hybrid DFT (HSE06) run on LaLuCu2O6 [R32, no. 155], pressurized to 12 GPa finished: computed bandgap energy = 0.0 eV
DFT (PBEsol) run on Ba2CoSeO6 [Fm-3m, no. 225] finished: computed bandgap energy = 0.0 eV
DFT (r2SCAN) run on Ge3SiC2 [Cm, no. 8] finished: computed bandgap energy = 0.0 eV
SCC-DFTB+LJ (tight binding) run on C30H12O4 [P-1, no. 2], pressurized to 2 GPa finished: computed bandgap energy = 1.6 eV; vs experimental value: C30H12O4 (P-1): optical gap 2.2 eV (film, UV-vis absorption onset)
rVV10 run on C4H2N2O4 [P21/c], at 6 GPa finished: computed bandgap energy = 1.9 eV
SOGGA11 run on ZnMn2CrO6 [R3, no. 146], (0001) biaxial strain, ε = +1.5% finished: computed bandgap energy = 0.0 eV
DFT (r2SCAN) run on YHf4Ni5 [P4/mmm] finished: computed bandgap energy = 0.0 eV
DFT (LDA) run on In4CuO7 [C2/m] finished: computed bandgap energy = 0.0 eV